Calculated properties

PET-MAD-S 1.6 (machine-learned potential) predicts that CuAgZnGeS$_4$ in I$\bar{4}$, no. 82 has a polycrystalline shear modulus in the Voigt-Reuss-Hill approximation of 24.30 GPa, a Hill-averaged Young's modulus of 65.31 GPa, an ω$_{max}$(Γ) of the simulation cell of 348.7 cm-1, an energy relative to the composition-weighted average of Cu$_2$ZnGeS$_4$ and Ag$_2$ZnGeS$_4$ in their I$\bar{4}$2m forms of 12.56 meV/atom, a ν (Hill average) of 0.344 and an aggregate compressional wave velocity V$_P$ of 4.735 km/s.

LDA predicts that Ca$_2$PI in R$\bar{3}$m, no. 166 has a polycrystalline shear modulus in the Voigt-Reuss-Hill approximation of 25.89 GPa, a Hill-averaged Young's modulus of 64.21 GPa, an elastic stiffness constant C$_{11}$ of 83.55 GPa, an elastic stiffness constant C$_{12}$ of 23.77 GPa and an elastic stiffness constant C$_{13}$ of 24.00 GPa.

PET-OMat-S (machine-learned potential) gives Zr2RuZn2 in I4/mmm a polycrystalline shear modulus in the Voigt-Reuss-Hill approximation of 33.08 GPa, a Hill-averaged Young's modulus of 90.30 GPa, an elastic stiffness constant C$_{11}$ of 183.2 GPa, an elastic stiffness constant C$_{12}$ of 97.27 GPa, an elastic stiffness constant C$_{13}$ of 77.03 GPa and an elastic stiffness constant C$_{33}$ of 146.0 GPa.

MACE-MPA-0 (machine-learned potential) gives Ag$_2$ZnSiS$_2$Se$_2$ in C2, no. 5 a polycrystalline shear modulus in the Voigt-Reuss-Hill approximation of 16.15 GPa, a Hill-averaged Young's modulus of 43.80 GPa, an ω$_{max}$(Γ) of the simulation cell of 448.5 cm-1, a ν (Hill average) of 0.356, an aggregate compressional wave velocity V$_P$ of 3.899 km/s and a polycrystalline transverse sound velocity of 1.844 km/s.

PET-MAD-S 1.6 (machine-learned potential) gives Ca4Ru3IrGa2Si2 in Fmm2 a polycrystalline shear modulus in the Voigt-Reuss-Hill approximation of 36.19 GPa, a Hill-averaged Young's modulus of 86.26 GPa, an ω$_{max}$(Γ) of the simulation cell of 390.9 cm-1, an energy relative to the composition-weighted average of Ca$_2$Ir$_2$GaSi and Ca$_2$Ru$_2$GaSi in their P4mm forms of -9.178 meV/atom, a ν (Hill average) of 0.192 and an aggregate compressional wave velocity V$_P$ of 4.111 km/s.

PET-OMat-S (machine-learned potential) predicts that Fe$_8$Co$_2$SnGe in I4/mmm, no. 139 has a polycrystalline shear modulus in the Voigt-Reuss-Hill approximation of 62.75 GPa, a Hill-averaged Young's modulus of 160.1 GPa, an elastic stiffness constant C$_{11}$ of 211.1 GPa, an elastic stiffness constant C$_{12}$ of 39.93 GPa, an elastic stiffness constant C$_{13}$ of 95.60 GPa and an elastic stiffness constant C$_{33}$ of 189.7 GPa.

PET-MAD-S 1.6+D3(BJ) (machine-learned potential) predicts that Al$_2$TeS in C2/m, no. 12 has a polycrystalline shear modulus in the Voigt-Reuss-Hill approximation of 16.85 GPa, a Hill-averaged Young's modulus of 42.61 GPa, an ω$_{max}$(Γ) of the simulation cell of 438.5 cm-1, an energy relative to the composition-weighted average of AlTe and AlS in their P$\bar{3}$m1 forms of 46.36 meV/atom and a ν (Hill average) of 0.264.

rVV10 predicts that Mo$_2$O$_2$BrCl$_7$ in P1, no. 1 has a polycrystalline shear modulus in the Voigt-Reuss-Hill approximation of 10.15 GPa, a Hill-averaged Young's modulus of 25.38 GPa, an ω$_{max}$(Γ) of the simulation cell of 943.4 cm-1, an energy relative to the composition-weighted average of MoOCl$_4$ and MoOBr$_4$ in their I4 forms of 1.260 meV/atom and a ν (Hill average) of 0.251.

PET-OMAD-S (machine-learned potential) gives AgCuAl$_2$S$_4$ in I$\bar{4}$2m, no. 121 a polycrystalline shear modulus in the Voigt-Reuss-Hill approximation of 25.95 GPa, a Hill-averaged Young's modulus of 70.26 GPa, an elastic stiffness constant C$_{11}$ of 101.9 GPa, an elastic stiffness constant C$_{12}$ of 71.31 GPa, an elastic stiffness constant C$_{13}$ of 68.03 GPa and an elastic stiffness constant C$_{33}$ of 101.7 GPa.

PET-OMat-S (machine-learned potential) predicts that Rb$_2$InBiIBr$_5$ in P1, no. 1 has a polycrystalline shear modulus in the Voigt-Reuss-Hill approximation of 4.65 GPa, a Hill-averaged Young's modulus of 12.33 GPa, a ν (Hill average) of 0.325, an aggregate compressional wave velocity V$_P$ of 2.143 km/s, a polycrystalline transverse sound velocity of 1.092 km/s and a Debye temperature (elastic) of 103.6 K.

SevenNet-0 (machine-learned potential) predicts that BaHfAs$_2$O$_8$ in P$\bar{3}$, no. 147 has a polycrystalline shear modulus in the Voigt-Reuss-Hill approximation of 24.59 GPa, a Hill-averaged Young's modulus of 59.57 GPa, an elastic stiffness constant C$_{11}$ of 63.98 GPa, an elastic stiffness constant C$_{12}$ of 7.61 GPa, an elastic stiffness constant C$_{13}$ of 26.41 GPa and an elastic stiffness constant C$_{33}$ of 64.62 GPa.

MACE-MPA-0 (machine-learned potential) predicts that Zr$_4$AgZn in P4/mmm, no. 123 has a polycrystalline shear modulus in the Voigt-Reuss-Hill approximation of 33.40 GPa, a Hill-averaged Young's modulus of 90.20 GPa, an elastic stiffness constant C$_{11}$ of 144.8 GPa, an elastic stiffness constant C$_{12}$ of 63.31 GPa, an elastic stiffness constant C$_{13}$ of 94.73 GPa and an elastic stiffness constant C$_{33}$ of 109.6 GPa.

PET-OMat-S (machine-learned potential) gives PtRh$_2$Al$_4$ in Cmmm, no. 65 a polycrystalline shear modulus in the Voigt-Reuss-Hill approximation of 74.03 GPa, a Hill-averaged Young's modulus of 192.0 GPa, a ν (Hill average) of 0.297, an aggregate compressional wave velocity V$_P$ of 5.684 km/s, a polycrystalline transverse sound velocity of 3.055 km/s and a Debye temperature (elastic) of 409.8 K.

PET-OMAD-S (machine-learned potential) predicts that AuCa2N in R3m has a polycrystalline shear modulus in the Voigt-Reuss-Hill approximation of 30.72 GPa, a Hill-averaged Young's modulus of 78.52 GPa, an elastic stiffness constant C$_{11}$ of 97.61 GPa, an elastic stiffness constant C$_{12}$ of 41.91 GPa, an elastic stiffness constant C$_{13}$ of 35.52 GPa and an elastic stiffness constant C$_{33}$ of 109.8 GPa.

EAM (force field) predicts that Ti$_3$Mo in Cmmm, no. 65 has a polycrystalline shear modulus in the Voigt-Reuss-Hill approximation of 53.41 GPa, a Hill-averaged Young's modulus of 141.5 GPa, a ν (Hill average) of 0.325, an aggregate compressional wave velocity V$_P$ of 5.945 km/s, a polycrystalline transverse sound velocity of 3.029 km/s and a Debye temperature (elastic) of 392.4 K. When Ti0.75Mo0.25 (alloy, bcc (β), Im-3m) is measured, the Debye temperature is 320 K (calorimetric, low-temperature specific heat).

PET-MAD-S 1.6 (machine-learned potential) predicts that Hf$_4$RhCu in P4/mmm, no. 123 has a polycrystalline shear modulus in the Voigt-Reuss-Hill approximation of 47.97 GPa, a Hill-averaged Young's modulus of 127.1 GPa, an elastic stiffness constant C$_{11}$ of 171.1 GPa, an elastic stiffness constant C$_{12}$ of 84.60 GPa, an elastic stiffness constant C$_{13}$ of 105.8 GPa and an elastic stiffness constant C$_{33}$ of 151.0 GPa.

rVV10 predicts that In$_2$Ga$_4$Te$_3$SSe$_2$ in Cm, no. 8 has a polycrystalline shear modulus in the Voigt-Reuss-Hill approximation of 12.79 GPa, a Hill-averaged Young's modulus of 32.64 GPa, an ω$_{max}$(Γ) of the simulation cell of 270.9 cm-1, an energy relative to the composition-weighted average of InGa$_2$Te$_2$Se and InGa$_2$S$_2$Se in their Cm forms of 13.34 meV/atom, a ν (Hill average) of 0.276 and a hole eff. mass (directional harmonic avg.) of 0.536 m_e.

PET-OMat-S (machine-learned potential) gives V2SiMoC4 in P3m1 a polycrystalline shear modulus in the Voigt-Reuss-Hill approximation of 53.66 GPa, a Hill-averaged Young's modulus of 147.9 GPa, an elastic stiffness constant C$_{11}$ of 290.0 GPa, an elastic stiffness constant C$_{12}$ of 137.9 GPa, an elastic stiffness constant C$_{13}$ of 152.0 GPa and an elastic stiffness constant C$_{33}$ of 367.1 GPa.

PET-MAD-S 1.6 (machine-learned potential) gives Co$_2$SbAsO$_2$ in P2$_1$, no. 4 a polycrystalline shear modulus in the Voigt-Reuss-Hill approximation of 82.94 GPa, a Hill-averaged Young's modulus of 207.5 GPa, a ν (Hill average) of 0.251, an aggregate compressional wave velocity V$_P$ of 5.700 km/s, a polycrystalline transverse sound velocity of 3.288 km/s and a Debye temperature (elastic) of 468.3 K.

PET-OMAD-S (machine-learned potential) predicts that Li$_2$CaGeSe$_2$S$_2$ in Fmm2, no. 42 has a polycrystalline shear modulus in the Voigt-Reuss-Hill approximation of 18.92 GPa, a Hill-averaged Young's modulus of 48.28 GPa, a ν (Hill average) of 0.276, an aggregate compressional wave velocity V$_P$ of 4.162 km/s, a polycrystalline transverse sound velocity of 2.316 km/s and a Debye temperature (elastic) of 280.5 K.

SevenNet-0 (machine-learned potential) gives Zr$_3$TaN in Pm$\bar{3}$m, no. 221 a polycrystalline shear modulus in the Voigt-Reuss-Hill approximation of 50.89 GPa, a Hill-averaged Young's modulus of 136.9 GPa, an elastic stiffness constant C$_{11}$ of 238.7 GPa, an elastic stiffness constant C$_{12}$ of 101.1 GPa, an elastic stiffness constant C$_{44}$ of 41.53 GPa and a ν (Hill average) of 0.345.

PBEsol predicts that Mn$_3$V$_2$O$_8$ in P$\bar{1}$, no. 2 has a polycrystalline shear modulus in the Voigt-Reuss-Hill approximation of 23.75 GPa, a Hill-averaged Young's modulus of 63.32 GPa, a highest spin magnetic moment among all atomic sites of 3.975 μB, a ν (Hill average) of 0.333, an aggregate compressional wave velocity V$_P$ of 4.876 km/s and a polycrystalline transverse sound velocity of 2.438 km/s. In the lab, Mn3V2O8 (Cmce) shows an ordered moment of 4 μB (for Mn, 3.04 K, neutron powder diffraction).

PET-OMAD-S (machine-learned potential) predicts that RhAl in P4/mmm, no. 123 has a polycrystalline shear modulus in the Voigt-Reuss-Hill approximation of 99.11 GPa, a Hill-averaged Young's modulus of 253.3 GPa, an ω$_{max}$(Γ) of the simulation cell of 328.5 cm-1, a ν (Hill average) of 0.278, an aggregate compressional wave velocity V$_P$ of 6.258 km/s and a polycrystalline transverse sound velocity of 3.469 km/s.

PBEsol gives SrHfPtAs$_2$ in I$\bar{4}$m2, no. 119 a polycrystalline shear modulus in the Voigt-Reuss-Hill approximation of 16.32 GPa, a Hill-averaged Young's modulus of 45.55 GPa, an elastic stiffness constant C$_{11}$ of 114.8 GPa, an elastic stiffness constant C$_{12}$ of 82.16 GPa, an elastic stiffness constant C$_{13}$ of 48.95 GPa and an elastic stiffness constant C$_{33}$ of 86.10 GPa.